First-principles data

Crystal & Symmetry & Case & Method & Remark & Result & experiment \\
\hline
LaMn2SiN & Cmcm & -1.5% uniaxial strain along [100] & PBEsol & - & volume 14 Å^3/atom & - \\
TaRhNi$_2$ & #123 & - & PET-OMat-S (machine-learned potential) & - & lowest zone-center optical phonon frequency (negative if imaginary) 125.4 cm-1 & - \\
Ti$_2$TaW$_6$ & #12 & - & PET-OMat-S (machine-learned potential) & - & G$_{VRH}$ 70.11 GPa; E$_{VRH}$ 190.9 GPa; VRH Poisson's ratio 0.362; longitudinal wave velocity of the polycrystalline aggregate 4.558 km/s; transverse acoustic velocity v$_T$ in polycrystalline form 2.121 km/s; Debye characteristic temperature from elastic data 280.3 K & - \\
titanium tritelluride & #123 & (110) in-plane biaxial strain of +1% & PBEsol+DMFT & - & maximum long-time d-shell magnetic moment in the paramagnetic phase 1.941 μ_B; largest equal-time local magnetic moment of any d shell 2.208 μ_B; quasiparticle mass enhancement 5.066 & - \\
ordered Sn$_{0.5}$Ge$_{0.5}$Sc$_2$Se$_4$ & #160 & - & r²SCAN & - & conduction-band effective mass 0.91 m₀ & - \\
NaCl-type magnesium telluride & - & uniaxially strained by +0.5% along [001] & r²SCAN & - & volume 26 Å^3/atom & unstrained MgTe (P63mc): volume 33.00 Å³/atom (diffraction) \\
Ti3IrNi3Si5 & R3m & - & PBEsol & - & volume 15 Å^3/atom & - \\
Ta7Mo & I4/mmm & - & EAM (force field) & - & G$_{VRH}$ 71.86 GPa; E$_{VRH}$ 192.3 GPa; elastic tensor component C$_{11}$ 303.1 GPa; elastic tensor component C$_{12}$ 126.6 GPa; elastic tensor component C$_{13}$ 162.7 GPa; elastic tensor component C$_{33}$ 272.1 GPa & - \\
Rb2KAg3Bi2 & R-3m & - & PBEsol & doubtful & conduction-band effective mass 0.27 m₀ & - \\
VIrGe & #111 & in the TaIrGe lattice & r²SCAN & - & mean nearest-neighbour distance 2.583 Å; mean radius of the first coordination shell around the vanadium site 2.702 Å & - \\
PbMn$_2$Cl$_6$ & #162 & - & LDA & - & conduction-band effective mass 1.18 m₀ & - \\
BaFeGeO$_6$ & #149 & - & r²SCAN & - & volumetric mass density 4.879 g/cm3; mean nearest-neighbour distance 1.940 Å; a 4.959 Å; unit-cell edge length c 5.781 Å; ⟨d$_{NN}$⟩ (Fe site, 6-fold coordination) 1.843 Å & - \\